Q: What does BLYP give for a (0 0 1)-oriented surface of orthorhombic AlLa3Mg (Cmcm, orthorhombic) (5.4 Å thick layer)?
A: The density of states within about 0.2 eV of the Fermi level is 1.198 states/eV per atom.

Q: What does HSE06 hybrid DFT give for a neutral Te-on-In antisite in a sheet of InSb2Te4 (28-atom cell)?
A: The work function is 4.66 eV.

As measured, Co (fcc, Fm-3m) has a work function of 5 eV.
Task: estimate the DFT (PBEsol) result for a (1 1 1)-oriented surface of beta-Co (14.0 Å thick layer).
Answer: work function 5.17 eV

Q: What does r2SCAN meta-GGA give for orthorhombic Ni2Sc2Si (Immm, orthorhombic)?
A: The lattice constant a is 3.916 Å, the lattice constant b is 4.972 Å and the lattice constant c is 7.836 Å.

Q: What does r2SCAN meta-GGA give for Pd_{Rh} in cubic ZnRhScMg (F-43m, cubic) (1 of 8 replaced)?
A: The density of states within about 0.4 eV of the Fermi level is 0.560 states/eV per atom.

Q: What does r2SCAN meta-GGA give for L12 Al3U?
A: The density of states within about 0.4 eV of the Fermi level is 0.621 states/eV per atom and the largest spin moment on one atom is 2.420 μB.

Q: What does PET-OMat-S (machine-learned potential) give for a neutral Sr vacancy in SrCuGaN (P4/nmm) (32-atom cell, from the pure elements)?
A: The formation energy is 3.98 eV.

Q: What does HISS give for Nb_{Os} in monoclinic OsClBr3 (Cc, monoclinic) (1 of 6 replaced)?
A: The calculated widest gap near the Fermi level is 1.635 eV, the calculated gap between filled and empty levels is 1.635 eV, the net spin moment of the cell is 9 μB and the largest spin moment on one atom is 1.368 μB.

Q: What does SOGGA give for Se_{C} (next to 6 Cr) in trigonal GaCrTaC (P-3m1, trigonal) (1 of 8 replaced)?
A: The density of states within about 0.4 eV of the Fermi level is 0.694 states/eV per atom.

Q: What does DFT (PBEsol) give for a (0001)-oriented surface of rhombohedral La2O3 (R-3c, rhombohedral) (5.1 Å thick layer)?
A: The surface energy is 0.93 J/m².

Task: estimate the r2SCAN meta-GGA result for the (010) surface of Ni3AgSn2Bi (Cm) (10.4 Å film).
Answer: work function 4.47 eV

Q: What does r2SCAN meta-GGA give for a (1 0 1)-oriented surface of tetragonal Al4Ta2Zr (I4/mmm, tetragonal) (12.6 Å thick layer)?
A: The mean distance to the nearest neighbour is 2.678 Å, the distance between the film's outermost nuclei is 10.90 Å and the shortest distance between two atoms is 2.617 Å.

Task: estimate the evGW@r2SCAN result for triclinic Cd2SiGePAs3 (P1, triclinic).
Answer: calculated band gap 1.32 eV

Task: estimate the HSE06 hybrid DFT result for Hf2Zr3C2N3 (I4/mmm).
Answer: calculated band gap 0.00 eV

Q: What does TASK give for Sc_{In} in rock salt InSe (Fm-3m, cubic) (3.7% Sc doping) (remark: doubtful: the k-mesh, or the interpolation on it, may be too coarse)?
A: The density of states within about 0.4 eV of the Fermi level is 0.329 states/eV per atom.

Task: estimate the r2SCAN meta-GGA result for Ga substituting for Al in Ag5Al2 (P-1) (1 in 8).
Answer: density of states within about 0.4 eV of the Fermi level 0.265 states/eV per atom

Q: What does MACE-MPA-0 (machine-learned potential) give for rocksaline MoMgN2?
A: The formation energy is -0.77 eV per atom.

Measurements on Pt4SrAs6 (C2/c) find a = 8.582 Å (X-ray diffraction, on the paper's own axes).
Q: What does r2SCAN meta-GGA give for monoclinic Pt4SrAs6 (C2/c, monoclinic)?
A: The lattice constant a is 8.640 Å, the lattice constant b is 8.371 Å and the lattice constant c is 12.04 Å.

Task: estimate the DFT (PBEsol) result for tetragonal Sn2Pb4CaSrTe8 (I4/mmm, tetragonal).
Answer: volume 33.1 Å³ per atom

Task: estimate the HSE06 hybrid DFT result for a (1 0 0)-oriented surface of tetragonal Cu4Mg2Ca (I4/mmm, tetragonal) (9.9 Å thick layer).
Answer: calculated band gap 0.00 eV

Q: What does HSE06 hybrid DFT give for Ir_{Al} in NiAs-type AlP (P6_3/mmc, hexagonal) (4.17% Ir doping)?
A: The density of states within about 0.4 eV of the Fermi level is 0.093 states/eV per atom.

Task: estimate the r2SCAN meta-GGA result for Cl_{C} (site 1 of 4) in trigonal ZrHf5C4N2 (P3m1, trigonal) (1 of 16 replaced).
Answer: lattice constant a 3.287 Å, lattice constant c 16.04 Å, mean distance from the doped site to its 6 nearest neighbours 2.486 Å and change in volume per atom 1.516 %

Task: estimate the HSE06 hybrid DFT result for S substituting for C in Hf2TlC (P63/mmc) (12.5% S).
Answer: density of states within about 0.4 eV of the Fermi level 0.218 states/eV per atom

Q: What does HSE06 hybrid DFT give for Zn substituting for In in Mg2In3GaO8 (R-3m) (1 in 12)?
A: The calculated widest gap near the Fermi level is 2.780 eV, the net spin moment of the cell is 1 μB and the largest spin moment on one atom is 0.240 μB.

Task: estimate the DFT (PBEsol) result for neutral V_{As} in tetragonal MnLiAs (P4/nmm, tetragonal) (simulation box of 24 atoms).
Answer: mean outward shift of the defect site's first shell of neighbours -0.104 Å and largest shift of a host atom 0.186 Å

Q: What does TASK give for a (1 0 0)-oriented surface of monoclinic InAuTe2 (P2_1, monoclinic) (20.5 Å thick layer)?
A: The ionization energy is 5.21 eV.

Q: What does r2SCAN meta-GGA give for P_{O} in tetragonal BiSeO (I4/mmm, tetragonal) (1 of 10 replaced)?
A: The lattice constant a is 4.087 Å, the lattice constant c is 15.62 Å, the mean distance from the doped site to its 4 nearest neighbours is 2.679 Å and the change in volume per atom is 5.239 %.

Q: What does r2SCAN meta-GGA give for a (1 1 0)-oriented surface of tetragonal ZnCoMn2 (P4mm, tetragonal) (6.0 Å thick layer) (remark: doubtful)?
A: The work function is 4.77 eV.

Task: estimate the DFT (PBEsol) result for a (1 0 0)-oriented surface of orthorhombic W2VGeSi5 (Fmm2, orthorhombic) (6.8 Å thick layer).
Answer: magnetic moment 0.18 μB per atom

Q: What does TASK give for Al_{Si} (site 1 of 2) in hexagonal HfSiC2 (P6_3mc, hexagonal) (8.33% Al doping) (remark: doubtful: the k-mesh, or the interpolation on it, may be too coarse)?
A: The net spin moment of the cell is 0.382 μB and the largest spin moment on one atom is 0.030 μB.

Task: estimate the DFT (PBEsol) result for neutral V_{Al} in rhombohedral ordered Al0.5Ga0.5 (R-3m, rhombohedral) (in-plane biaxial strain of -1.5%, (0001) orientation (pseudocubic {111}), 32-atom simulation cell) (remark: doubtful).
Answer: density of states within about 0.4 eV of the Fermi level 0.356 states/eV per atom

In the lab, TaSe2 (P63/mmc) shows a = 3.43, c = 12.71 Å (powder X-ray diffraction).
Task: estimate the r2SCAN+D3(BJ) result for 2H-TaSe2 (P63/mmc).
Answer: lattice constant a 3.447 Å and lattice constant c 12.98 Å